Calculated properties

r2SCAN meta-GGA predicts that Cd2HgSnS4 (Pmm2) (on the lattice of Cd2HgZnS4) (remark: without LO-TO splitting) has a highest-frequency Γ mode without LO–TO splitting of 333 cm⁻¹.

HSE06 hybrid DFT predicts that AsNiZr (P63/mmc) (remark: without LO-TO splitting) has a highest-frequency Γ mode without LO–TO splitting of 335 cm⁻¹.

EAM (force field) gives Co3Ti4W (P4/mmm) (remark: without LO-TO splitting) a highest-frequency Γ mode without LO–TO splitting of 267 cm⁻¹.

r2SCAN meta-GGA predicts that Pt2Ni2CuRu3 (Fmmm) (remark: without LO-TO splitting) has a highest-frequency Γ mode without LO–TO splitting of 263 cm⁻¹.

DFT (PBEsol) predicts that beta-beryllium nitride (biaxial ε_∥ = +1.2%, (0001) plane) (remark: without LO-TO splitting) has a highest-frequency Γ mode without LO–TO splitting of 1116 cm⁻¹.

SevenNet-0 (machine-learned potential) predicts that AuPt5 (P4/mmm) (biaxial ε_∥ = -1.2%, (001) plane) (remark: without LO-TO splitting) has a highest-frequency Γ mode without LO–TO splitting of 125 cm⁻¹.

HSE06 hybrid DFT predicts that La2NiP2 (I4/mmm) (remark: without LO-TO splitting) has a highest-frequency Γ mode without LO–TO splitting of 394 cm⁻¹.

r2SCAN meta-GGA predicts that magnesium nitride (Mg3N2) (R-3c) (remark: without LO-TO splitting) has a highest-frequency Γ mode without LO–TO splitting of 565 cm⁻¹.

DFT (PBEsol) gives AlNbNiRu (F-43m) (remark: without LO-TO splitting) a highest-frequency Γ mode without LO–TO splitting of 299 cm⁻¹.

MACE-MPA-0 (machine-learned potential) gives silver aluminum sulfide (AgAlS2) (P42/m) (remark: without LO-TO splitting) a highest-frequency Γ mode without LO–TO splitting of 473 cm⁻¹.

DFT (PBEsol) gives Ba2In3Mg (Cm) (biaxial ε_∥ = -1.5%, (001) plane) (remark: without LO-TO splitting) a highest-frequency Γ mode without LO–TO splitting of 223 cm⁻¹.

r2SCAN meta-GGA gives chalcopyrite copper indium diselenide (4 GPa) (remark: without LO-TO splitting) a highest-frequency Γ mode without LO–TO splitting of 232 cm⁻¹. In experiments on CuInSe2 (I-42d) at ambient pressure, the highest zone-centre phonon is 212 cm⁻¹ (unpolarised far-infrared reflectivity).

r2SCAN meta-GGA predicts that Ge3Si5 (R3m) (remark: without LO-TO splitting) has a highest-frequency Γ mode without LO–TO splitting of 495 cm⁻¹.

HSE06 hybrid DFT predicts that In2O5Sr2 (P4/mmm) (remark: without LO-TO splitting) has a highest-frequency Γ mode without LO–TO splitting of 735 cm⁻¹.

DFT (PBEsol) gives NiRu2W (P4/mmm) ([001] axis strained uniaxially by -1%) (remark: without LO-TO splitting) a highest-frequency Γ mode without LO–TO splitting of 236 cm⁻¹.

SevenNet-l3i5+D3(BJ) (machine-learned potential) predicts that α-bismuth telluride ([11-20] axis strained uniaxially by -1.5%) (remark: without LO-TO splitting) has a highest-frequency Γ mode without LO–TO splitting of 140 cm⁻¹. Experiment gives unstrained Bi2Te3 (R-3m) a highest zone-centre phonon of 134 cm⁻¹ (single crystal, 298 K, A1g Raman mode, bulk, Raman spectroscopy).